formula	space group	case	functional	volume [Å^3/atom]	experiment
IrRh2Al	P4/mmm	-	DFT (PBEsol)	13.6	-
ordered NbMoS0.5Se3.5	P3m1, trigonal	-	GFN1-xTB (tight binding)	18.4	-
ordered Mg0.75Zn0.25O	Pmmm, orthorhombic	-	PET-MAD-S 1.6 (machine-learned potential)	9.4	-
ZrNbF6	Fm-3m	+3% biaxial strain in the (001) plane	DFT (PBE)	19.2	-
Al2YTiO6	P4/mmm, tetragonal	-	MACE-MPA-0 (machine-learned potential)	9.9	-
SnSiTe	P4/nmm, tetragonal	+2.4% (001) biaxial strain	rVV10	27.3	-
CoPtFe2	Cmmm, orthorhombic	-	SevenNet-0 (machine-learned potential)	12.5	-
cristobalite-type BPO4	I-4	-	r2SCAN meta-GGA	10.5	volume = 10.38 Å³/atom (diffraction)